Q: What does HSE06@PBE give for NaInSe2 in R-3m ((0001) biaxial strain, ε = -2.4%)?
A: The calculated E_gap is 1.7 eV.

Task: estimate the SevenNet-0 (machine-learned potential) result for InBN2 in P-4m2 ((110) biaxial strain, ε = -0.5%).
Answer: E(ε) − E(0) 0.403 meV atom⁻¹ and direction-averaged in-plane stress σ_ip (positive for tension) -1.244 GPa

Task: estimate the PET-OMat-S (machine-learned potential) result for ZrWC2 in P-6m2.
Answer: atomic volume 11 Å3/atom

Q: What does PBE0 give for B1 strontium telluride?
A: The calculated lowest direct band-gap energy E_dir is 3.910 eV.
As measured, it has a smallest direct gap of 3.6 eV (optical spectroscopy).

Q: What does optB88-vdW give for cubic boron arsenide?
A: The reciprocal of the direction-averaged inverse hole effective mass is 0.239 m_0.

Task: estimate the PBEsol result for CuAu-ordered GaAlAs2 in P-4m2.
Answer: mass per unit volume 4.495 g cm⁻³, ⟨d_NN⟩ 2.454 Å, a 4.010 Å, c lattice constant 5.663 Å and mean bond length between the As site and its 4 nearest neighbours 2.455 Å

Task: estimate the PBE+D3 result for MgZn2Te3 in I-4m2.
Answer: atomic volume 30 Å3/atom

Q: What does PBEsol give for D03 Ta3W in Fm-3m?
A: The mass per unit volume is 17.67 g cm⁻³, the ⟨d_NN⟩ is 2.809 Å, the a is 6.488 Å, the mean W–neighbor distance (8 nearest neighbors) is 2.809 Å and the mean Ta–neighbor distance (8 nearest neighbors) is 2.809 Å.

Q: What does MACE-MPA-0 (machine-learned potential) give for beta-PbO2 in P42/mnm (at 6 GPa)?
A: The atomic volume is 14 Å3/atom.
Measurements on PbO2 (P42/mnm) at ambient pressure find a volume of 13.88 Å³/atom (diffraction).

Q: What does r²SCAN give for ZrTa2C3 in I4/mmm?
A: The c-axis resistivity–mean free path product is 8.721 10⁻¹⁶ Ω m².

Task: estimate the PBEsol result for Al (aluminum) (uniaxial strain ∥ [110]: -0.5%).
Answer: density of states N(E) averaged over approximately E_F ± 0.2 eV 0.382 states/eV per atom, average band velocity magnitude at E_F 14.89 10⁵ m/s, intraband plasma frequency ω_p (isotropic average) 12.44 eV, orientationally averaged ρλ figure of merit 5.019 10⁻¹⁶ Ω m², E(ε) − E(0) 0.241 meV atom⁻¹ and uniaxial stress (+ tensile, − compressive) -0.768 GPa
Measurements on unstrained Al (Fm-3m) find a product of resistivity and mean free path of 7.6 10⁻¹⁶ Ω m² (single crystal, by Fuchs' model, residual resistivity against thickness). Measurements on unstrained Al (fcc, Fm-3m) find a plasma energy of 14.75 eV (optical).

Task: estimate the PBEsol result for hcp cadmium.
Answer: wavenumber of the lowest-lying optical phonon at the Brillouin zone centre (negative if imaginary) 41.54 cm^-1

Task: estimate the PBEsol result for HfPtSi in F-43m (under biaxial strain of +2.4% in the (001) plane, other dimensions fixed) (remark: doubtful).
Answer: m_e* 1.11 m_0

Task: estimate the PBEsol result for ordered Cs0.75Rb0.25Br in Pm-3m.
Answer: atomic volume 45 Å3/atom

Task: estimate the PBE result for Ru2Ge3 in I4/mmm.
Answer: density of states N(E) averaged over approximately E_F ± 0.2 eV 0.660 states/eV per atom, electron spin polarization in an energy window around E_F 12.59 % and maximum atom-resolved spin moment 0.513 μ_B

Task: estimate the r²SCAN result for ordered W0.6Mo0.4 in I4/mmm.
Answer: c-axis resistivity–mean free path product 8.099 10⁻¹⁶ Ω m²

Q: What does r²SCAN give for BaAlGeH in P3m1 (+2% biaxial strain in the (0001) plane)?
A: The m_e* is 0.41 m_0.

Task: estimate the PBEsol result for cubic gallium nitride.
Answer: calculated lowest direct band-gap energy E_dir 1.727 eV
Experimentally, GaN (F-43m) has a band gap of 3.24 eV (zincblende, 300 K, direct).

Q: What does PBEsol give for ZnCS3 in R-3c?
A: The calculated lowest direct band-gap energy E_dir is 0.998 eV.

Task: estimate the WC result for MgO (magnesium oxide) ((111) biaxial strain, ε = -2.4%).
Answer: m_e* 0.36 m_0

Task: estimate the PBEsol result for hexagonal close-packed zirconium.
Answer: density of states N(E) averaged over approximately E_F ± 0.2 eV 1.014 states/eV per atom, intraband plasma frequency ω_p (isotropic average) 4.151 eV, intraband plasma frequency ω_p (E ∥ ab) 3.965 eV, bare c-axis plasma frequency ω_p,c 4.500 eV, orientationally averaged ρλ figure of merit 12.44 10⁻¹⁶ Ω m² and ρλ perpendicular to the c-axis 14.87 10⁻¹⁶ Ω m²

Q: What does r²SCAN give for K2PdBr4 (potassium tetrabromopalladate(II)) in P4/mmm?
A: The calculated E_gap is 1.5 eV.
Measurements on it find an optical gap of 1.82 eV (single crystal, 8 K, optical absorption).

Task: estimate the PET-MAD-S 1.6 (machine-learned potential) result for rutile tin dioxide in P4_2/mnm (uniaxial strain ∥ [001]: -0.5%).
Answer: atomic volume 12 Å3/atom
In the lab, unstrained SnO2 (P42/mnm) shows a volume of 11.92 Å³/atom (diffraction).

Task: estimate the PET-OMAD-S (machine-learned potential) result for L12 LaPd3.
Answer: bulk modulus B_0 235 GPa